Computed values

With SCAN, we obtain for cubic Al1 Cu1 Ga1 Pt1 (F4̄3m) a heat of formation of -0.62 eV/atom.
With PBEsol, we obtain for tetragonal Al2 Fe1 Mn1 Pt2 Ti2 (P4̄m2) a net magnetization of 0.12 μ_B/atom.
Experiment gives Ti3Pd5 (P4/mmm) a = 3.263, c = 11.436 Å (tetragonal tP8). Calculations on Ti3Pd5 (P4/mmm) with r2SCAN yield a unit-cell parameter a of 3.275 Å, a lattice parameter c of 11.45 Å, a mass per unit volume of 9.135 g/cc, an average distance from each atom to its closest neighbor of 2.659 Å, a minimum first-shell coordination distance d_min of Pd of 2.608 Å and a longest Pd–neighbour distance in the first coordination sphere of 3.275 Å.
Experimentally, unstrained C2H18CdN2O12S2 (P-1) has a volume of 9.09 Å³/atom (293 K, diffraction). Calculations on triclinic C₂H₁₈CdN₂O₁₂S₂ (P1̄) (+1.6% (001) biaxial strain) with PET-OMat-S+D3(BJ) (machine-learned potential) yield a mean atomic volume of 9.2 Å^3/atom.
With PET-OMat-S (machine-learned potential), we obtain for tetragonal Ga1 Ge2 Li1 Rh4 (P4/mmm) a single-crystal elastic constant C44 of 66.93 GPa, a Poisson's ratio (Hill) of 0.338, a speed of sound (longitudinal, polycrystalline) of 5.062 km/s, a transverse acoustic velocity v_T in polycrystalline form of 2.506 km/s and a θ_D from elastic constants of 350.6 K.
Calculations on monoclinic As1 Fe1 O4 (C2) (cell parameters taken from FePO₄) with PBEsol+DMFT yield a max. long-lived d moment (PM state) of 4.677 Bohr magnetons and a maximum equal-time d-shell moment of 4.706 Bohr magnetons.
Calculations on tetragonal Bi1 Pd5 Zn1 (P4/mmm) (+1% (001) biaxial strain) with PBEsol yield a mean atomic volume of 16.8 Å^3/atom.
With HSE06, we obtain for monoclinic Ag3 P11 (Cm) (at p = 4.5 GPa) a computed direct gap E_g,dir of 1.871 eV.
With GAM, we obtain for rhombohedral Co2 Ga4 Ir1 Ni1 (R3̄m) a mean atomic volume of 12.7 Å^3/atom.
With PBEsol, we obtain for Y3Zn2In3 (P-62m) a mean atomic volume of 23.1 Å^3/atom.
Calculations on tetragonal Ni8 W1 (I4/mmm) (under uniaxial strain of -2.4% in the [100] direction) with HSE06 yield a mean atomic volume of 10.8 Å^3/atom.
Calculations on tetragonal Hf2 Ir4 Mg1 Zn1 (I4/mmm) with WC yield a density of states within about 0.2 eV of the Fermi energy of 0.160 states/eV per atom.
With r2SCAN, we obtain for HfZr (P-6m2) (+3% biaxial strain in the (0001) plane) an ε_⊥ (normal to the (0001) plane) of -1.882 %.
Calculations on tetragonal As4 Ca1 Ir4 La1 (P4/mmm) (+3% (001) biaxial strain) with HSE06 yield a density of states within about 0.2 eV of the Fermi energy of 0.356 states/eV per atom.
With HSE06+D3(BJ), we obtain for triclinic C₂₂H₁₀Cl₄N₂ (P1̄) (remark: doubtful) a harmonic mean of the directional hole effective masses of 3.248 m_0.
Calculations on monoclinic Cu4 Hf1 Se6 Zr1 (Pm) (under uniaxial strain of -1.6% in the [010] direction) with HSE06+D3(BJ) yield a computed direct gap E_g,dir of 1.000 eV.